Computed values

Compound; Symmetry; Theory; Result; experiment
Y3Mg4Ag4; Immm, orthorhombic; r2SCAN; average volume per atom 23.1 Å³/atom; -
Ca2ZnGa7; P-4m2, tetragonal; r2SCAN; "ħω_p (intraband, unscreened) 5.13 eV; minimum unscreened plasma energy over polarizations 2.59 eV; energy of the lowest-lying plasmon 13.34 eV; solar absorptivity of the opaque material 39 %; visible transmittance T_vis at a film thickness of 10 nm 13 %; hyperbolic window width 0.27 eV"; -
FeTiV4O12; C2; r²SCAN+U; compression modulus 54 GPa; -
Sc6Pd7Al16; Fm-3m, cubic; r2SCAN; "EFG V_zz (Sc) 2.97 ×10²¹ V/m²; Sc quadrupolar asymmetry parameter η_Q 0.00; magnitude of the Sc quadrupole coupling constant 15.8 MHz; highest Sc NQR frequency 3.38 MHz"; -
BaAg2In2; I4/mmm; r2SCAN; "Ag–In nearest-neighbor distance 2.82 angstrom; Ba–Ag nearest-neighbor distance 3.66 angstrom"; -
LaCoRuGe2; I-4m2, tetragonal; r2SCAN; average volume per atom 18.0 Å³/atom; -
CrMn2Si6; C222, orthorhombic; r2SCAN; "Mn–Si nearest-neighbor distance 2.42 angstrom; Si–Si nearest-neighbor distance 2.46 angstrom; Cr–Si nearest-neighbor distance 2.48 angstrom"; -
NaCaB5O9; P21/c; r2SCAN; compression modulus 60 GPa; -
Mn2IBrCl2; R3m, rhombohedral; r²SCAN+U+rVV10; "rigidity modulus 12.1 GPa; E-modulus 30.8 GPa; Poisson coefficient 0.27; theoretical density 4.04 g/cm³; bulk modulus (K) 19.7 GPa; elastic anisotropy (universal index) 2.4"; -
TaV4Fe5; P4/mmm, tetragonal; r2SCAN; "ρλ figure of merit along the worst transport axis 14.7 ×10⁻¹⁶ Ω m²; degree of spin polarization of the current 53 %"; -
Eu2ZnCoO2Se2; P3m1; r2SCAN; average volume per atom 19.2 Å³/atom; -
Mn2GeS4; Fd-3m, cubic; r2SCAN; average volume per atom 19.4 Å³/atom; Mn2GeS4 (Pnma): volume = 20.55 Å³/atom (diffraction)
TiNb2; I4/mmm, tetragonal; r2SCAN; "plasma frequency 5.96 eV; square root of the mean-square Fermi velocity 3.54 ×10⁵ m/s; interconnect figure of merit ρλ 5.33 ×10⁻¹⁶ Ω m²; minimum unscreened plasma frequency 4.82 eV; maximum plasma frequency 6.46 eV; best-axis ρλ 4.62 ×10⁻¹⁶ Ω m²"; -
Sr2AgSb; Amm2, orthorhombic; r²SCAN+rVV10; density of states at the Fermi level 0.13 per eV per atom; -
NbVMn2; Fm-3m, cubic; r2SCAN; "CIE L* 76; CIELAB a* 0.00; yellowness (b*) 0.00; C* 0.00"; -
TiMoPt2; P4/mmm, tetragonal; r2SCAN; mean interband ε″ (800–2500 nm) 38; -